DFT results

LuCu5S4 [P2/c, monoclinic] was studied in r2SCAN, where its magnetic moment per atom equals 0.00 μB/atom.
Within r2SCAN linear response, Ba2AgFeO4 [P4/mmm] is found to have a linear-response magnon bandwidth W of 82 meV, a θ_CW (linear response) of -680 K and a linear-response magnon speed of 35.0 km/s.
Within r2SCAN+rVV10, CsNiI3 [P63/mmc, hexagonal] is found to have a min. optical phonon freq. (Γ point) of 34 cm-1 and an ω_max(Γ) without LO-TO splitting of 171 cm-1.
RbHgCl3 [Pm-3m, cubic] was studied in r2SCAN+rVV10, where its G-modulus equals 13 GPa and its Young's modulus E equals 34 GPa.
Within r2SCAN+rVV10, CsSiBr3 [Pmn21, orthorhombic] is found to have a calculated direct band gap of 3.47 eV.
Be2PdS3 [P-4m2, tetragonal] was studied in r2SCAN, where its formation enthalpy equals -0.96 eV/atom.
LiSc3Al2 [P-3m1, trigonal] was studied in PBE, where its V/N equals 19.9 Å3/atom.
LaAc3Fe4O12 [Im-3] (double counting: following, kelvin: 600) was studied in PBEsol+DMFT at 600 K, paramagnetic, where its band gap of the paramagnetic state from DMFT equals 2.3 eV, its largest persistent on-site moment along one axis in the paramagnetic DMFT solution equals 4.6 μ_B and its largest instantaneous local magnetic moment along one axis from DMFT equals 4.64 μ_B.
Within r2SCAN, ZrBe5 [P6/mmm, hexagonal] (without spin polarization) is found to have a formation enthalpy of -0.26 eV/atom.
Within r2SCAN+rVV10, NiMnSe3 [P-3m1, trigonal] is found to have a V/N of 18.4 Å3/atom.
K4H2S [R-3m, rhombohedral] was studied in r2SCAN+rVV10, where its density equals 1.60 g/cm^3 and its atomization energy per atom equals 2.26 eV/atom.
Within PBE, OH3F [R3m, rhombohedral] is found to have a V/N of 9.5 Å3/atom. Measurements on OH3F (Pnma) find a volume of 8.03 Å³/atom (diffraction).
Within HSE06, hafnium disulfide [P-3m1, trigonal] is found to have a calculated direct band gap of 2.87 eV.
Within PBE, hcp germanium [P63/mmc, hexagonal] is found to have a magnetic moment per atom of 0.00 μB/atom.
CmTiTa3C5 [R3m, rhombohedral] was studied in r2SCAN, where its G-modulus equals 192.5 GPa and its Young's modulus E equals 464 GPa.
Within r2SCAN+rVV10, Be2As2O7 [P-31m, trigonal] is found to have a formation enthalpy of -1.74 eV/atom.